First-principles data

L12 NbRu<sub>3</sub>(311) surface, 7.0 Å film
functional: r²SCAN+D3(BJ)
density of states within about 0.2 eV of the Fermi energy: 1.011 states/eV per atom

CrSnO<sub>4</sub>(100) surface (space group I-4m2, tetragonal), 5.7 Å film
functional: DFT-PBEsol
magnetization M: 0.33 μB per atom

SbSe<sub>2</sub>, bismuth-for-selenium substitution (Bi<sub>Se</sub>) (3-fold site) in a sheet, 1 in 48
functional: DFT-PBEsol
M<sub>tot</sub> per cell: 1 Bohr magnetons
largest local magnetic moment (spin contribution): 0.189 Bohr magnetons

Y<sub>3</sub>Pd<sub>3</sub>Si<sub>2</sub>Ge (space group P-62m, hexagonal)
functional: PET-OMat-S (machine-learned potential)
elastic stiffness constant C<sub>44</sub>: 62.19 GPa
highest Gamma-point phonon wavenumber of the calculated cell: 304.4 cm^-1
polycrystalline Poisson's ratio ν (Hill average): 0.300
polycrystalline P-wave velocity: 4.899 km/s
transverse sound velocity v<sub>t</sub> of the polycrystalline aggregate: 2.620 km/s
Θ<sub>D</sub> (elastic): 326.3 K

GaAl<sub>4</sub>N<sub>5</sub> (space group Cm, monoclinic), neutral aluminum vacancy (V<sub>Al</sub>) (site 3 of 4), 50-atom cell, from the pure elements
functional: SevenNet-l3i5 (machine-learned potential)
energy of formation: 9.58 eV

ZrTaTiWC<sub>4</sub> (space group Cm, monoclinic)
functional: BEEF-vdW
density of states within about 0.4 eV of the Fermi energy: 0.359 states/eV per atom
mixing energy relative to ZrTi<sub>2</sub>WC<sub>4</sub> and ZrTa<sub>2</sub>WC<sub>4</sub> in the C2/m structure: -13.47 meV atom⁻¹

NaRuF₆ (space group R3̄)
functional: DFT-PBEsol
remark: doubtful
a-axis lattice constant: 5.648 Å
unit-cell parameter c: 14.52 Å
experiment: a = 5.31, c = 14.77 Å (powder XRD)

Ti<sub>9</sub>ZnIn<sub>2</sub> (space group P4/mmm, tetragonal), neutral titanium vacancy (V<sub>Ti</sub>) (site 4 of 4), 24-atom cell
functional: r²SCAN+SOC
density of states within about 0.4 eV of the Fermi energy: 1.248 states/eV per atom

Au4GeSb3 (space group Pm-3m), neutral Sb-on-Ge antisite, 32-atom cell
functional: v2-sregTM
density of states within about 0.4 eV of the Fermi energy: 0.457 states/eV per atom

Cs<sub>2</sub>TiF<sub>6</sub> (caesium hexafluorotitanate) (space group Fm-3m, cubic), (110) surface, 9.5 Å film
functional: HISS+SOC
remark: doubtful: it includes the strain energy of another functional's geometry
surface energy γ: 0.12 J/m2

Ni<sub>4</sub>Zn<sub>3</sub>Ga (space group Pmma, orthorhombic), neutral nickel vacancy (V<sub>Ni</sub>) (site 2 of 2), 32-atom cell
functional: DFT-r2SCAN
density of states within about 0.4 eV of the Fermi energy: 0.433 states/eV per atom

La<sub>3</sub>In<sub>5</sub> (space group Cmcm, orthorhombic), gallium-for-indium substitution (Ga<sub>In</sub>) (site 2 of 3), 5% Ga
functional: DFT-PBEsol
density of states within about 0.4 eV of the Fermi energy: 0.759 states/eV per atom

Ni<sub>2</sub>CuAl<sub>4</sub> (space group R3m, rhombohedral)
functional: PET-OMat-S (machine-learned potential)
elastic stiffness constant C<sub>44</sub>: 47.06 GPa
polycrystalline Poisson's ratio ν (Hill average): 0.332
polycrystalline P-wave velocity: 5.928 km/s
transverse sound velocity v<sub>t</sub> of the polycrystalline aggregate: 2.973 km/s
Θ<sub>D</sub> (elastic): 416.4 K

Nb3Au2, (110) film, about 10 Å thick, with Ta for the outermost Nb
functional: DFT-PBEsol
density of states within about 0.2 eV of the Fermi energy: 0.708 states/eV per atom

Pt7ZnSi2 (space group I4/mmm)
functional: DFT-HSE06
density of states within about 0.2 eV of the Fermi energy: 0.298 states/eV per atom

Sn3GeSe4 (space group Pm), Te substituting for Se (site 1 of 4), 1 in 16
functional: mBEEF
remark: doubtful: it includes the strain energy of another functional's geometry
substitution energy E<sub>sub</sub>: 0.25 eV

FrTl<sub>3</sub>I<sub>4</sub> (space group Cmmm, orthorhombic), neutral thallium vacancy (V<sub>Tl</sub>) (site 1 of 2), 32-atom cell
functional: DFT-HSE06
calculated largest E<sub>g</sub> near the Fermi energy: 2.973 eV
calculated HOMO-LUMO gap: 0.000 eV
M<sub>tot</sub> per cell: 1 Bohr magnetons
largest local magnetic moment (spin contribution): 0.109 Bohr magnetons

MnIrPt<sub>2</sub> (space group P4/mmm, tetragonal), neutral manganese-on-platinum antisite (Mn<sub>Pt</sub>), 32-atom cell
functional: DFT-r2SCAN
average outward breathing displacement of the defect's nearest neighbours: -0.019 Å
maximum host-atom displacement: 0.055 Å

W<sub>2</sub>CoRuCu<sub>3</sub>Ni (space group C2/m, monoclinic)
functional: DFT-PBEsol
heat of formation: 0.27 eV/atom

TeO<sub>3</sub> (tellurium(VI) oxide) (space group R-3c, rhombohedral), indium-for-tellurium substitution (In<sub>Te</sub>), 1 in 8
functional: PBEsol+SOC
M<sub>tot</sub> per cell: 3 Bohr magnetons
largest local magnetic moment (spin contribution): 0.261 Bohr magnetons
largest orbital moment magnitude on any atom: 0.002 Bohr magnetons

V<sub>2</sub>AuS<sub>4</sub> (space group Imm2, orthorhombic)
functional: rMS-RPBEl
remark: doubtful: it includes the strain energy of another functional's geometry
heat of formation: -0.67 eV/atom

TiTe (titanium(II) telluride) (space group P4/nmm, tetragonal), nanosheet, 1 layer
functional: MS-B86bl
remark: doubtful: it includes the strain energy of another functional's geometry
heat of formation: -0.72 eV/atom

GaAl4As2Sb3 (space group Cm), (010) surface, 8.4 Å film
functional: MACE-MPA-0 (machine-learned potential)
surface energy γ: 0.51 J/m2

In<sub>2</sub>STe<sub>2</sub> (space group Cm, monoclinic), neutral indium vacancy (V<sub>In</sub>), 35-atom cell
functional: DFT-PBEsol
remark: doubtful: the moment doesn't fit the electron count, so bands are partly filled on this k-mesh
M<sub>tot</sub> per cell: 0.541 Bohr magnetons
largest local magnetic moment (spin contribution): 0.120 Bohr magnetons